VO<sub>2</sub> (vanadium dioxide) [No. 12]
functional: HISS
mean atomic volume: 10 Å3/atom
lab value: VO2 (P21/c): volume 9.79 Å³/atom (diffraction)

Pt<sub>2</sub>CuZn [No. 65]
functional: TM
mean atomic volume: 14 Å3/atom

Ge<sub>3</sub>Bi<sub>2</sub>Te<sub>6</sub> [No. 160], pressurized to 0.5 GPa
functional: r²SCAN+rVV10
mean atomic volume: 30 Å3/atom
lab value: Ge3Bi2Te6 (R3m) at ambient pressure: volume 28.37 Å³/atom (diffraction)

Ca<sub>3</sub>BiO<sub>6</sub> [No. 148]
functional: OFR2
mean atomic volume: 15 Å3/atom

CSe<sub>2</sub> (carbon diselenide) [No. 64]
functional: HSE06+D3
mean atomic volume: 33 Å3/atom

TlMgSbBr<sub>6</sub> [No. 162]
functional: HSE06
mean atomic volume: 38 Å3/atom

Mg3TeSe2 [Immm], -2% biaxial strain in the (010) plane
functional: r2SCAN
mean atomic volume: 22 Å3/atom

CdHg3BeSe5 [Imm2]
functional: PET-MAD-S 1.6 (machine-learned potential)
mean atomic volume: 27 Å3/atom

MnNb<sub>2</sub>S<sub>4</sub>Se<sub>2</sub> [No. 156], ↑↓↑↓ spin stacking of (0001) planes
functional: rVV10
mean atomic volume: 21 Å3/atom

Cu<sub>2</sub>ZnZrSe<sub>4</sub> [No. 121]
functional: PBEsol
mean atomic volume: 23 Å3/atom

HfSi<sub>4</sub>C<sub>3</sub>Ge<sub>2</sub> [No. 44]
functional: r²SCAN+rVV10
mean atomic volume: 15 Å3/atom

CaCdSn [P63/mmc]
functional: r2SCAN
mean atomic volume: 27 Å3/atom

AlB2-type zirconium diboride, +1% axial strain in the [0001] direction
functional: r2SCAN
mean atomic volume: 10 Å3/atom
lab value: unstrained ZrB2 (P6/mmm): volume 10.18 Å³/atom (diffraction)

Pb<sub>2</sub>SnS<sub>3</sub> [No. 59], biaxially strained by -0.5% in the (001) plane
functional: PET-OMAD-S (machine-learned potential)
mean atomic volume: 25 Å3/atom

Sc<sub>4</sub>Sb<sub>2</sub>AsP [No. 164]
functional: BEEF-vdW
mean atomic volume: 23 Å3/atom

Ti2TaNbNi2Al10 [I4/mmm]
functional: HISS
remark: doubtful
mean atomic volume: 15 Å3/atom

Sc<sub>5</sub>InGaN<sub>7</sub> [No. 160]
functional: r2SCAN
mean atomic volume: 11 Å3/atom

HfGaS<sub>2</sub> [No. 166]
functional: MS1
mean atomic volume: 24 Å3/atom

LiCd2GaS4 [I-4], +3% biaxial strain in the (001) plane
functional: CHGNet 0.3.0 (machine-learned potential)
mean atomic volume: 24 Å3/atom

PdNiSn [No. 129]
functional: LDA
mean atomic volume: 15 Å3/atom

TaWCo<sub>3</sub>Cu [No. 160]
functional: PBEsol
mean atomic volume: 12 Å3/atom

Li<sub>14</sub>Mn<sub>2</sub>O<sub>9</sub> [No. 147]
functional: HSE06
mean atomic volume: 9 Å3/atom

Pb<sub>4</sub>CdS<sub>2</sub>Te<sub>3</sub> [No. 8]
functional: PET-MAD-S 1.6 (machine-learned potential)
mean atomic volume: 31 Å3/atom

RhPt<sub>5</sub> [No. 123], biaxially strained by +1.5% in the (001) plane
functional: PET-OMat-S (machine-learned potential)
mean atomic volume: 15 Å3/atom